First-principles data

crystal & space group & case & method & remark & result & measured \\
\hline
Al2InN3 & P-3m1 & - & PET-OMat-S (machine-learned potential) & - & polycrystalline shear modulus in the Voigt-Reuss-Hill approximation 129.9 GPa; Young's modulus (Voigt–Reuss–Hill average) 320.4 GPa; c11 407.3 GPa; c12 140.7 GPa; c13 57.75 GPa; c33 471.8 GPa & - \\
hexagonal diamond Si & P63/mmc & - & DFT (PBEsol) & doubtful & polycrystalline shear modulus in the Voigt-Reuss-Hill approximation 60.50 GPa; Young's modulus (Voigt–Reuss–Hill average) 149.4 GPa; Poisson's ratio ν_H in the Hill approximation 0.235; estimated Vickers hardness (empirical correlation) 9.136 GPa; longitudinal wave velocity of the polycrystalline aggregate 8.659 km s⁻¹; polycrystalline shear wave velocity 5.098 km s⁻¹ & Si (Fd-3m): shear modulus = 64.1 GPa, Poisson's ratio = 0.23 (substrate), longitudinal speed of sound = 9101 m/s, transverse speed of sound = 5.4 km/s; Si (cubic, Fd-3m): Knoop hardness = 1150 kgf/mm² (298 K); Si (diamond, Fd-3m): Young's modulus = 169 GPa (298 K, in the (111) plane) \\
TiNbCo6 & P4/mmm & - & SevenNet-l3i5 (machine-learned potential) & - & polycrystalline shear modulus in the Voigt-Reuss-Hill approximation 58.04 GPa; Young's modulus (Voigt–Reuss–Hill average) 157.6 GPa; c11 233.3 GPa; c12 159.3 GPa; c13 161.8 GPa; c33 228.2 GPa & - \\
Ni & Fm-3m & started as fcc & MACE-MPA-0 (machine-learned potential) & - & polycrystalline shear modulus in the Voigt-Reuss-Hill approximation 94.92 GPa; Young's modulus (Voigt–Reuss–Hill average) 248.4 GPa; c11 290.1 GPa; c12 179.1 GPa; c44 136.0 GPa; Poisson's ratio ν_H in the Hill approximation 0.308 & shear modulus = 80 GPa, Young's modulus = 207 GPa (bulk), C11 = 246.5 GPa (cubic, single crystal, 298 K), C12 = 150 GPa (fcc, single crystal, 300 K), C44 = 125 GPa (single crystal, 300 K), Poisson's ratio = 0.31 (293 K) \\
O4TeZr & Cmmm & - & MACE-MPA-0+D3(BJ) (machine-learned potential) & - & polycrystalline shear modulus in the Voigt-Reuss-Hill approximation 56.78 GPa; Young's modulus (Voigt–Reuss–Hill average) 153.5 GPa & - \\
ordered CuInS0.5Se1.5 & C2 & - & PET-OMAD-S (machine-learned potential) & - & polycrystalline shear modulus in the Voigt-Reuss-Hill approximation 20.72 GPa; Young's modulus (Voigt–Reuss–Hill average) 56.00 GPa & - \\
rutile manganese(II) fluoride & - & - & PBEsol+U & - & polycrystalline shear modulus in the Voigt-Reuss-Hill approximation 29.18 GPa; Young's modulus (Voigt–Reuss–Hill average) 79.66 GPa; max. atomic spin moment m_s 4.681 μ_B; Poisson's ratio ν_H in the Hill approximation 0.365; longitudinal wave velocity of the polycrystalline aggregate 5.923 km s⁻¹ & shear modulus = 30 GPa (single crystal, Voigt-Reuss-Hill average of measured single-crystal constants), ordered moment = 5.12 μB (for Mn, neutron powder diffraction), Poisson's ratio = 0.346 (rutile, 298 K, Hill average from single-crystal elastic constants, ultrasonic pulse), longitudinal speed of sound = 5.777 km/s (rutile, 298 K, isotropic Hill average from single-crystal elastic constants, ultrasonic pulse) \\
ordered ZnS0.4Se0.2Te0.4 & C222_1 & - & Stillinger-Weber (force field) & - & polycrystalline shear modulus in the Voigt-Reuss-Hill approximation 30.68 GPa; Young's modulus (Voigt–Reuss–Hill average) 81.83 GPa; highest phonon frequency at q = 0 for the cell used in the calculation 432.6 cm⁻¹; E − E(Imm2 ordering) 0.607 meV per atom & - \\